DFT results

Within DFT-HSE06, CsInMo2O8 (#164) is found to have a volume of 20.7 Å³ per atom. Within MACE-MPA-0 (machine-learned potential), CuGa2Te4 (#5) is found to have a volume of 30.6 Å³ per atom. Within DFT-r2SCAN, Y2Ni2Zn (#71) is found to have a volume of 18.3 Å³ per atom. Li2ZnSiS2Te2 (#5) was studied in DFT-PBEsol, where its volume equals 22.9 Å³ per atom. Ta2VSnSe8 (#156) ([11-20] axis strained uniaxially by -1%) was studied in rev-vdW-DF2, where its volume equals 22.7 Å³ per atom. Within DFT-r2SCAN, W3Pd2 (#139) (+1% isotropic strain within the (110) plane) is found to have a volume of 15.3 Å³ per atom. CsKBa2Sb2 (#187) was studied in DFT-r2SCAN, where its volume equals 40.9 Å³ per atom. SrPb2Br6 (#166) was studied in rVV10, where its volume equals 35.7 Å³ per atom. RbCaSbI6 (P312) was studied in PBEsol0, where its volume equals 47.2 Å³ per atom. C5H5BO4 (#14) (+1.2% isotropic strain within the (001) plane) was studied in HSE06+D3(BJ), where its volume equals 10.1 Å³ per atom. In the lab, unstrained C5H5BO4 (P21/c) shows a volume of 9.85 Å³/atom (100 K, diffraction). In2Li2SrP2 (#166) was studied in MACE-MPA-0 (machine-learned potential), where its volume equals 23.2 Å³ per atom. Nb3SnS5Se3 (#156) (at p = 2 GPa) was studied in GFN1-xTB (tight binding), where its volume equals 16.6 Å³ per atom. Within DFT-PBEsol, In5GaAl2N4As4 (#6) is found to have a volume of 19.4 Å³ per atom. Within DFT-PBEsol, La4As2SSe2 (#12) ([010] axis strained uniaxially by +1%) is found to have a volume of 27.3 Å³ per atom. Within DFT-PBEsol, VNiAs (#62) ([100] axis strained uniaxially by +2%) is found to have a volume of 12.7 Å³ per atom. PtSbS (#198) was studied in DFT-r2SCAN, where its volume equals 20.3 Å³ per atom.